Calculated properties

B2 NiGa [Pm-3m]
functional: r²SCAN
volume per atom: 11.9 Å³/atom
measured: volume = 12.09 Å³/atom (diffraction)

rock-salt barium selenide, under an applied pressure of 1.5 GPa
functional: PET-OMat-S (machine-learned potential)
volume per atom: 36.0 Å³/atom
measured: BaSe (Fm-3m) at ambient pressure: volume = 35.94 Å³/atom (diffraction)

zinc chromite [I41/amd]
functional: PBE+U
volume per atom: 10.9 Å³/atom
measured: ZnCr2O4 (Fd-3m): volume = 10.32 Å³/atom (298 K, diffraction)

La3Ag [P63/mmc], under an applied pressure of 2 GPa
functional: GGA-PBEsol
volume per atom: 27.6 Å³/atom

TiNbRu2 [P4/mmm]
functional: PET-MAD-S 1.6 (machine-learned potential)
volume per atom: 15.3 Å³/atom

Pt3NiSi4 [Pm], -1% biaxial strain in the (001) plane
functional: PET-OMAD-S (machine-learned potential)
volume per atom: 14.0 Å³/atom

GaAlP2 [Cm], Cm order with 56% unlike pairs
functional: GFN1-xTB (tight binding)
volume per atom: 21.9 Å³/atom

scandium arsenate [I-4]
functional: GGA-PBE
volume per atom: 23.1 Å³/atom

Ge2Si [Imm2]
functional: LDA
volume per atom: 21.0 Å³/atom

titanium disulfide [P-3m1], +2.4% (0001) biaxial strain
functional: PBE+D3(BJ)
volume per atom: 18.6 Å³/atom
measured: unstrained TiS2 (P-3m1): volume = 19.14 Å³/atom (diffraction)

strontium cerate [P3m1], -1.5% (0001) biaxial strain
functional: GGA-PBE
volume per atom: 15.5 Å³/atom

paraelectric lithium niobate [R-3c], +1% (0001) biaxial strain
functional: PET-MAD-S 1.6 (machine-learned potential)
volume per atom: 10.7 Å³/atom
measured: unstrained LiNbO3 (R-3c): volume = 10.29 Å³/atom (diffraction)

tantala [I4/mmm]
functional: MACE-MPA-0 (machine-learned potential)
volume per atom: 19.0 Å³/atom
measured: Ta2O5 (Pmmm): volume = 12.73 Å³/atom (diffraction)

Tl2SbBi [P-4m2]
functional: GGA-PBE
volume per atom: 41.1 Å³/atom

PtNiSn2 [P-3m1]
functional: optB86b-vdW
volume per atom: 18.8 Å³/atom

Sc2InGaN4 [P3m1]
functional: GGA-PBE
volume per atom: 14.3 Å³/atom

silica [P6222], +2.4% (0001) biaxial strain
functional: GGA-PBEsol
volume per atom: 14.0 Å³/atom
measured: unstrained SiO2 (P6222): volume = 13.23 Å³/atom (diffraction)

stannite-type Cu2ZnGeTe4
functional: r²SCAN
volume per atom: 27.2 Å³/atom

Ta2Mo2O11 [R-3m], under an applied pressure of 2 GPa
functional: PBE+D3(BJ)
volume per atom: 14.9 Å³/atom

AlBP2 [P-6m2]
functional: PBE+D3(BJ)
volume per atom: 19.3 Å³/atom

CsCl-type cesium auride, under an applied pressure of 8 GPa
functional: GGA-PBE
volume per atom: 30.1 Å³/atom
measured: CsAu (Pm-3m) at ambient pressure: volume = 38.71 Å³/atom (diffraction)

NaLi3H4 [Pmmm], +0.75% (100) biaxial strain
functional: SevenNet-0+D3(BJ) (machine-learned potential)
volume per atom: 8.7 Å³/atom

InScGaAlS6 [R3]
functional: GGA-PBEsol
volume per atom: 19.4 Å³/atom

B2 MgY [Pm-3m]
functional: MACE-MPA-0 (machine-learned potential)
volume per atom: 27.6 Å³/atom
measured: volume = 27.37 Å³/atom (diffraction)

Nb4Al3C6 [P63/mmc]
functional: r²SCAN
volume per atom: 11.2 Å³/atom

AlB5N6 [P-62m]
functional: PBE+D3(BJ)
volume per atom: 9.5 Å³/atom

MgZr [R-3m]
functional: r²SCAN
volume per atom: 22.4 Å³/atom

IrCo2Ni [P4/mmm]
functional: GGA-PBEsol
remark: not the ground state
volume per atom: 11.4 Å³/atom

YCd4PO4 [P4/mmm], +1.6% (001) biaxial strain
functional: GGA-PBE
volume per atom: 17.3 Å³/atom

BaTiO3 [Amm2], at 6 GPa
functional: rigid-ion Morse (force field)
remark: doubtful
volume per atom: 12.4 Å³/atom
measured: BaTiO3 (Amm2) at ambient pressure: volume = 12.87 Å³/atom (diffraction)

LiBiHf2O6 [Fm-3m]
functional: r2SCAN+rVV10
volume per atom: 13.4 Å³/atom

cubic perovskite PZO, optimized from Pm-3m input geometry
functional: GGA-PBEsol
volume per atom: 14.1 Å³/atom
measured: PbZrO3 (Pbam): volume = 14.25 Å³/atom (300 K, diffraction)